DFT results

O6 Pb1 Sr2 Zr1 (P4/mmm, tetragonal); PW91; theoretical band gap Eg 1.56 eV
Hf1 S8 Se2 Sn4 (P3m1, trigonal); LDA; theoretical band gap Eg 0.49 eV
Cd4 Se3 Te3 Zn2 (P3m1, trigonal); HSE06@PBE; theoretical band gap Eg 0.89 eV
C2 Ni1 Y1 (Amm2, orthorhombic); LDA; theoretical band gap Eg 0.00 eV
GeSi2O6 (C222), +2.4% biaxial strain in the (100) plane; r²SCAN; theoretical band gap Eg 5.13 eV
Hg1 Te1 (P3_221, trigonal); PBE0@PBE; theoretical band gap Eg 1.24 eV [lab value: Hg1 Te1 (F-43m): band gap 0.0 eV (300 K)]
gray As (R-3m), +2.4% uniaxial strain along [1-100], other dimensions held; PBE+D3(BJ); theoretical band gap Eg 0.00 eV [lab value: unstrained As (amorphous): band gap 1.18 eV (300 K)]
half-Heusler LiZnP; GW (G₀W₀@PBE); theoretical band gap Eg 1.83 eV [lab value: band gap 2.04 eV (optical measurement at room temperature)]
Cs2 F6 Rb1 Y1 (Fm-3m, cubic); PBE; theoretical band gap Eg 6.23 eV
quartz-type GaAsO4, +1% biaxial strain in the (0001) plane; HSE06@PBE; theoretical band gap Eg 4.87 eV
ordered Hf0.6Zr0.4N (R-3m, rhombohedral), -1% biaxial strain in the (0001) plane; vdW-DF-C09; theoretical band gap Eg 0.00 eV
O2 Ti1 (P3_221, trigonal); revPBE; theoretical band gap Eg 3.33 eV [lab value: O2 Ti1 (I41/amd): band gap 3.17 eV (powder, 295 K, diffuse reflectance)]
Be2 I1 P1 (P3m1, trigonal); PBE+D3(BJ); theoretical band gap Eg 1.53 eV
PbAs2O6 (P-31m), at 7.5 GPa; HSE06; theoretical band gap Eg 3.65 eV
Al1 Co2 Nb1 (P4/mmm, tetragonal); WC; theoretical band gap Eg 0.00 eV
Ba3 O9 Sn1 Ti2 (Pmm2, orthorhombic); LDA; theoretical band gap Eg 1.85 eV
Al1 Br12 Cs4 Nb1 (R-3m, rhombohedral); HSE06@PBE; theoretical band gap Eg 1.73 eV
B1 ZnO, +1% uniaxial strain along [110]; PBE0@PBE; theoretical band gap Eg 3.37 eV [lab value: unstrained ZnO (wurtzite, P63mc): band gap 3.37 eV]
Cd3Se2Te (Cmc21), -2% biaxial strain in the (010) plane; PBEsol+D3; theoretical band gap Eg 0.15 eV
Ge1 O4 Ti1 (F-43m, cubic), at 6 GPa; WC; theoretical band gap Eg 4.73 eV
Pd2 Sc1 Si2 Ta1 (R3m, rhombohedral); PBE; theoretical band gap Eg 0.65 eV
Ca1 Hf1 O6 Sc2 (R-3, rhombohedral), at 3 GPa; PBE0+D3(BJ); theoretical band gap Eg 6.95 eV
ordered Zn0.75Hg0.25Te (P6_3mc, hexagonal); PBEsol; theoretical band gap Eg 0.66 eV
GaAlSb2 (P-4m2); PBE0; theoretical band gap Eg 1.64 eV
ordered Mg0.5Zn0.5O (P-4m2, tetragonal), +1.5% shear strain between [100] and [001]; PBE+D3; theoretical band gap Eg 1.91 eV [lab value: Mg0.5Zn0.5O (alloy): band gap 4.5 eV (film, metastable solid solution)]
P2 Pt1 (Pa-3, cubic), on the lattice of PtAs2; HSE06; theoretical band gap Eg 0.90 eV
In3GaSe3S (P3m1); r²SCAN+rVV10; theoretical band gap Eg 0.90 eV
GaScN2 (P-3m1); PBEsol; theoretical band gap Eg 0.48 eV
Al1 O3 Y1 (R-3, rhombohedral); HSE06@PBE; theoretical band gap Eg 6.64 eV
Co3 Ni3 Ti1 W1 (Pmm2, orthorhombic); PBE; theoretical band gap Eg 0.00 eV
WS2, sheet; HSE06@PBE; theoretical band gap Eg 2.32 eV
zinc-blende GaP (F-43m); HSE06; theoretical band gap Eg 2.32 eV [lab value: band gap 2.26 eV (zinc blende, indirect)]